Mg<sub>4</sub>HgO<sub>5</sub> (Immm, No. 71) was studied in PBE+D3, where its theoretical energy band gap equals 0.83 eV.
Within PBEsol, In<sub>2</sub>GaP<sub>3</sub> (Imm2, No. 44) ([010]–[001] shear strain: +4.5%) is found to have a theoretical energy band gap of 0.71 eV.
LiNbO3-type zinc metagermanate (+2% biaxial strain parallel to (10-10)) was studied in PBEsol, where its theoretical energy band gap equals 1.36 eV.
Within GW (G₀W₀@PBE), Sc<sub>2</sub>GaAlO<sub>6</sub> (R3, No. 146) (+3% biaxial strain parallel to (0001)) is found to have a theoretical energy band gap of 6.08 eV.
Ba<sub>2</sub>YCu<sub>5</sub>S<sub>6</sub> (C2/m, No. 12) (+1.5% biaxial strain parallel to (100)) was studied in HSE06, where its theoretical energy band gap equals 1.99 eV.
Within LDA+SOC, BaTaO<sub>3</sub> (Pm-3m, No. 221) (with the lattice vectors of BaCeO<sub>3</sub>) is found to have a theoretical energy band gap of 0.00 eV.
Y<sub>2</sub>ReO<sub>5</sub> (P4/n, No. 85) was studied in HSE06, where its theoretical energy band gap equals 1.98 eV.
KRbCr<sub>2</sub>O<sub>3</sub> (R-3m, No. 166) (at p = 3 GPa) was studied in PBE, where its theoretical energy band gap equals 0.00 eV.
Within r2SCAN, villiaumite (sodium fluoride) (+2% biaxial strain parallel to (001), zero out-of-plane strain) is found to have a theoretical energy band gap of 7.18 eV. Measurements on unstrained NaF (Fm-3m) find a band gap of 11.5 eV.
Within HSE06@PBE, CdSn<sub>2</sub>ZnO<sub>4</sub> (I4mm, No. 107) is found to have a theoretical energy band gap of 1.50 eV.
W<sub>2</sub>Se<sub>3</sub>S (Cm, No. 8) was studied in HSE06@PBE, where its theoretical energy band gap equals 1.44 eV.
matlockite-type SrFCl (P4/nmm) (+1.5% uniaxial strain along [100]) was studied in PBE0@PBE, where its theoretical energy band gap equals 8.12 eV.